We ran PBEsol on GaAgSeTe (I212121) and found that its computed widest band gap in the vicinity of the Fermi level is 0.233 eV and its computed energy separation between the highest filled and lowest empty states is 0.233 eV.
When undoped LaVO4 (monoclinic monazite, P21/c) is measured, the band gap is 3.5 eV (powder). We ran HSE06 on Sc incorporated on the La sublattice in LaVO4 (lanthanum vanadate) (P21/c) (1 out of 4) and found that its computed widest band gap in the vicinity of the Fermi level is 4.735 eV and its computed energy separation between the highest filled and lowest empty states is 4.735 eV.